* NaMnSi<sub>2</sub>O<sub>6</sub> in No. 15: r2SCAN meta-GGA largest spin moment on one atom 3.447 μB
* NpN in Fm-3m, (001) surface, 9.6 Å film: DFT-LDA (remark: doubtful: differences from other cells or methods may come from unequal k-meshes, smearings or other settings) largest spin moment on one atom 2.696 μB
* VMn<sub>3</sub>Te<sub>8</sub> in No. 166, ultrathin sheet, 1 monolayer: HISS largest spin moment on one atom 4.064 μB
* Ba2MnO3 in C2/c: MGGAC (remark: not the ground state) largest spin moment on one atom 4.359 μB
* AgCrTiS4 in I212121: mBEEF largest spin moment on one atom 3.058 μB
* fluorite-type uranium dinitride, O atom occupying a N lattice site, 1 out of 32: r2SCAN meta-GGA largest spin moment on one atom 0.098 μB
* MnCr<sub>2</sub>Se<sub>4</sub> in No. 2: TASK largest spin moment on one atom 4.333 μB
* (111)-oriented Rb<sub>2</sub>ReI<sub>6</sub> surface in No. 225, d<sub>slab</sub> = 6.5 Å: r2SCAN meta-GGA (remark: not the ground state) largest spin moment on one atom 2.348 μB
* (11-20)-oriented AgCuF<sub>6</sub> surface in No. 148, d<sub>slab</sub> = 5.2 Å: PBEsol+U largest spin moment on one atom 0.000 μB
* nickel cyanamide in No. 63, neutral antisite C on the Ni sublattice, supercell size: 32 atoms: HSE06 hybrid DFT largest spin moment on one atom 1.617 μB
* MgSc<sub>2</sub>Co in No. 123: r2SCAN meta-GGA largest spin moment on one atom 1.435 μB
* FeNb2Te6 in C2/m: HSE06 hybrid DFT largest spin moment on one atom 3.078 μB
* Ba<sub>2</sub>UMnO<sub>6</sub> in No. 225: r2SCAN meta-GGA largest spin moment on one atom 4.287 μB
* (100)-oriented lanthanum cobalt phosphide oxide surface in No. 129, d<sub>slab</sub> = 3.9 Å: vdW-DF-C09 largest spin moment on one atom 0.000 μB
* molybdenum trichloride oxide in No. 5: r2SCAN+rVV10 (remark: doubtful: the result may have an error that comes from the set-up or the analysis) largest spin moment on one atom 0.465 μB
* Cs<sub>4</sub>RuO<sub>4</sub> in No. 12: HISS largest spin moment on one atom 1.210 μB
* (11-20)-oriented Rb<sub>2</sub>NaMnH<sub>6</sub> surface in No. 164, d<sub>slab</sub> = 5.9 Å: r2SCAN meta-GGA (remark: doubtful: two programs disagree under PBEsol) largest spin moment on one atom 1.703 μB
* Ca3CoMnO6 in R-3c: BEEF-vdW largest spin moment on one atom 2.604 μB
* trilithium tantalate in No. 13, P atom occupying an O lattice site (5-fold site), 1 out of 16: r2SCAN meta-GGA largest spin moment on one atom 0.335 μB
* strontium tellurate in No. 88, neutral vacant Te site, supercell size: 24 atoms: HSE06 hybrid DFT (remark: doubtful: two programs disagree under PBEsol) largest spin moment on one atom 1.413 μB
* Ga6P2AsSb3 in P3m1, neutral Ga vacancy (next to 3 As and 1 Sb), 36-atom cell: HSE06 hybrid DFT largest spin moment on one atom 0.110 μB
* NaMn3O6 in C2/m: SCAN+rVV10 largest spin moment on one atom 2.470 μB
* NaLiMn<sub>3</sub>Te<sub>4</sub> in No. 8: rev-vdW-DF2 largest spin moment on one atom 4.202 μB
* (001)-oriented clinopyroxene CaFeGe<sub>2</sub>O<sub>6</sub> surface, d<sub>slab</sub> = 5.2 Å: DFT (PBEsol) largest spin moment on one atom 3.324 μB
* CeGaO3 in Pnma: optPBE-vdW largest spin moment on one atom 0.976 μB
* TiMn2O6 in P-31m, (10-10) surface, 12.4 Å film: r2SCAN meta-GGA (remark: not the ground state) largest spin moment on one atom 2.572 μB
* (101)-oriented La<sub>3</sub>Cr<sub>2</sub>N<sub>6</sub> surface in No. 139, d<sub>slab</sub> = 3.7 Å: PBEsol+SOC (remark: doubtful) largest spin moment on one atom 1.375 μB
* K<sub>4</sub>Na<sub>2</sub>AsBi in No. 187, Se atom occupying an As lattice site, 1 out of 4: HSEsol largest spin moment on one atom 0.011 μB
* (11-20)-oriented CrAlF<sub>6</sub> surface in No. 148, d<sub>slab</sub> = 12.4 Å: DFT (PBEsol) largest spin moment on one atom 2.498 μB
* (110)-oriented gadolinium digermanate surface in No. 12, d<sub>slab</sub> = 5.5 Å: HSEsol largest spin moment on one atom 6.901 μB
* ordered Cs<sub>0.5</sub>K<sub>0.5</sub>O in No. 15, neutral vacant Cs site, supercell size: 32 atoms: DFT (PBEsol) (remark: doubtful: the cell's symmetry or starting geometry may have kept it from a lower structure) largest spin moment on one atom 0.094 μB
* LiCoPO4 in C2/c: r2SCAN+rVV10 largest spin moment on one atom 2.651 μB [expt.: LiCoPO4 (olivine, orthorhombic, Pnma): ordered moment 3.54 μB (single crystal, for Co, 2 K, single-crystal neutron diffraction)]